Calculated properties

SevenNet-0 (machine-learned potential) predicts that lanthanum bismuth indium oxide (LaBi₃In₄O₁₂) (Pm, monoclinic) has a volume of 14 Å³/atom.
HSE06@PBE gives the (1 0 0) surface plane of Ga₅PAs₄ (Imm2, orthorhombic) (film thickness 4.0 Å) a calculated band gap of 2.3 eV. As measured, bulk Ga5PAs4 (alloy, F-43m) has a band gap of 1.62 eV (300 K).
v2-sregTM gives the (112̄0) surface plane of titanium iridium germanide (TiIrGe) (P6̄m2, hexagonal) (film thickness 4.2 Å) a work function of 4.6 eV.
DFT-PBEsol gives lanthanum nickel germanide (LaNiGe₃) (I4mm, tetragonal) a density of states within about 0.4 eV of the Fermi level of 0.279 states/eV per atom.
DFT-PBEsol predicts that a (100) surface slab of rubidium nickel antimonide (Rb₂NiSb₂) (film thickness ~7 Å, plane indexed on the ordered lattice, P replacing the outermost Sb atoms) has a mean distance to the nearest neighbour of 2.718 Å, a height between the outermost atoms of 5.479 Å and a distance from a replaced site to the nearest atom of the rest of the film of 2.179 Å.
WC predicts that the (1 1 0) surface plane of beryllium zinc telluride (BeZnTe₂) (I4̄2d, tetragonal) (film thickness 6.2 Å) (remark: doubtful: it includes the strain energy of another functional's geometry) has a surface energy of 0.5 J/m2.
r2SCAN+SOC gives a B atom occupying a N lattice site in zirconium zinc nitride (Zr₂ZnN) (P6₃/mmc, hexagonal) (25% B substitution) a density of states within about 0.4 eV of the Fermi level of 0.574 states/eV per atom.
DFT-PBEsol gives WPd4 (I4/m) a density of states within about 0.4 eV of the Fermi level of 0.695 states/eV per atom.
DFT-PBEsol gives SnGe₃Si (Cm, monoclinic) (remark: doubtful: it relaxed to a cell whose proportions differ from the given one's by over 8%) a density of states within about 0.4 eV of the Fermi level of 0.080 states/eV per atom.
DFT-PBEsol predicts that zinc silicate-V (Imma, orthorhombic) has an energy of formation of -2.0 eV/atom. Experimentally, Zn2SiO4 (willemite, R-3) has a formation enthalpy of -391.9 kcal/mol (298 K).
hybrid DFT (HSE06) gives a Ga atom occupying a B lattice site in LiSrBO₃ (P2₁/c, monoclinic) (site fraction 1/4) a calculated widest gap near the Fermi level of 5.215 eV and a calculated gap between filled and empty levels of 5.215 eV. Experiment gives LiSrBO3 (P21/c) an optical gap of 5.81 eV (powder, Gd-doped phosphor study, sol-gel, diffuse reflectance).
DFT (r2SCAN) gives Sc4Si2C (Fmmm) a volume of 19 Å³/atom.
DFT-PBEsol predicts that the (1 0 0) surface plane of lanthanum palladium nickel antimonide (LaPdNiSb₂) (P4/nmm, tetragonal) (film thickness 6.8 Å) has a surface energy of 1.0 J/m2.
rev-vdW-DF2 predicts that the (1 0 0) surface plane of hafnium vanadium germanide (HfVGe) (P4/nmm, tetragonal) (film thickness 11.0 Å) has a work function of 4.3 eV.
DFT (r2SCAN) predicts that Cs₅CuBi₂ intermetallic (R3̄m, rhombohedral) has a volume of 47 Å³/atom.
DFT (LDA) gives a neutral Sc vacancy (site 1 of 2) in yttrium scandium gallium nitride (Y₂Sc₃GaN₆) (C2/m, monoclinic) (36-atom host supercell) a calculated widest gap near the Fermi level of 0.449 eV and a calculated gap between filled and empty levels of 0.000 eV.